Computed values

Within r2SCAN+rVV10, AsS2 (space group P2_1, no. 4) is found to have a computed E_gap of 1.4 eV.
Ge2Si (space group P4_2/ncm, no. 138) was studied in r2SCANh, where its formation energy per atom equals 0.1 eV/atom.
NiCoSi4 (space group P4/mmm, no. 123) was studied in r2SCAN, where its bulk modulus K equals 189 GPa.
Within r2SCAN+rVV10, SrSe3 (space group Pca2_1, no. 29) is found to have a bulk modulus K of 33 GPa.
Zn3MgN2I2 (space group Pbca, no. 61) was studied in HSE06, where its computed Eg^dir equals 3.12 eV.
SnRh (space group P-62m, no. 189) was studied in PBEsol, where its crystal density equals 9.59 g cm⁻³, its energy relative to the most stable decomposition products equals 6 meV atom⁻¹ and its DOS(EF) equals 0.24 per eV per atom.
Within r2SCAN, the (0001) surface of Al6TeO12 (space group R-3) is found to have a surface energy γ of 1.5 J m-2.
Within HSE06, TiBi12O20 (space group I23, no. 197) is found to have a formation energy per atom of -1.3 eV/atom.
InPd2Sb (111) (space group P4/mmm, no. 123) was studied in PBEsol, where its surface energy γ equals 0.6 J m-2.
MgCs2GeTe4 (space group C2/c, no. 15) was studied in HSE06, where its computed Eg^dir equals 1.30 eV and its computed Eg^SOC equals 1.20 eV.
Within HSE06, AlZnSiN3 (space group Cm, no. 8) (temperature: 300, grain: 20) is found to have a largest principal value of the lattice thermal conductivity tensor at 300 K (HSE06, phonon BTE) of 82.55 W/(m·K), a HSE06-BTE average κ_lat at 300 K with no isotope scattering of 70.86 W/(m·K), a 4-phonon scattering normalised by total scattering for heat-transporting modes at 300 K (phonon Boltzmann equation, HSE06 hybrid DFT) of 2.8 %, a κ-weighted median phonon MFP (HSE06, BTE, 300 K) of 514.6 nm, a phonon thermal conductivity along a at 300 K from the BTE with HSE06 force constants of 61.04 W/(m·K) and a b-axis lattice thermal conductivity at 300 K (HSE06, phonon BTE) of 82.55 W/(m·K).
Ir2TaYSb2 (101) (space group I-42d, no. 122) was studied in r2SCAN (remark: may be polar), where its surface energy γ equals 1.8 J m-2.
Hg2SnSe4 (space group I-4) was studied in a fit to the RPA's screening (on r2SCAN's bands), where its screening parameter equals 1.18 Å⁻¹.
Within r2SCAN, Ga4CoN5 (space group P3m1, no. 156) is found to have a computed E_gap of 0.1 eV.
Sn3TiLu4O14 (space group R-3m, no. 166) was studied in HSE06, where its computed E_gap equals 4.6 eV.
Al3Ga2CuMo2 (space group P-4m2, no. 115) (gap: HSE06, wavelength: 365, period: 100, width: 30, height: 150) was studied in Meep, on r2SCAN, where its wire grid polarizer contrast ratio at 365 nm equals 52.7 dB and its pass-axis transmittance of the wire grid at 365 nm equals 59 %.
Within HSEsol, LaB3O6 (space group R3) is found to have a computed E_gap of 7.2 eV.
Within r2SCAN, Fe3Ho2Si5 (space group P4/mnc, no. 128) (remark: 4f moments left out; the magnetic order is undecided) is found to have a magnetic moment of 0.0 μB per atom.
InIr3Ca2 (10-17) (space group R-3m, no. 166) was studied in r2SCAN, where its surface energy γ equals 1.2 J m-2.
Within r2SCAN, SnSi4 (space group R-3m) is found to have a magnetic moment of 0.0 μB per atom.
NiBaO3 (space group P6_3cm, no. 185) (temperature: 300, mass of: Ba, mass: 40.0) was studied in Boltzmann equation in the hybrid HSE06, with Ba's mass set to 40, where its relative coherence contribution to the lattice thermal conductivity at 300 K (BTE, HSE06, mass of one element modified) equals 7.42 %, its HSE06-BTE ratio of four-phonon to total scattering for heat-conducting modes at T = 300 K, with the mass of one atomic species altered equals 8.2 %, its κL-weighted median phonon MFP at 300 K (HSE06 BTE, one element's atomic mass modified) equals 16.7 nm, its κ_lat(300 K) along the a axis from the BTE with HSE06 force constants and mass substitution on one element equals 2.86 W/(m·K), its κL along b at 300 K (BTE, HSE06, one element's mass modified) equals 2.86 W/(m·K) and its κ_lat,c (300 K, BTE, HSE06, mass substitution on one element) equals 29.23 W/(m·K).
Au2BaO4 (space group I4_1/a, no. 88) was studied in r2SCAN, where its magnetic moment equals 0.0 μB per atom.
ZrTiO4 (space group Pc) was studied in r2SCAN+rVV10, where its rigidity modulus equals 85 GPa and its elastic modulus (E) equals 224 GPa. Measurements on ZrTiO4 (alloy, Pbcn) find a Young's modulus of 161 GPa (impulse excitation on ceramics of several porosities).
Within HSE06, Ga4CdAs4S (space group R3m, no. 160) is found to have a largest principal value of the lattice thermal conductivity tensor at 300 K (HSE06, phonon BTE) of 20.33 W/(m·K).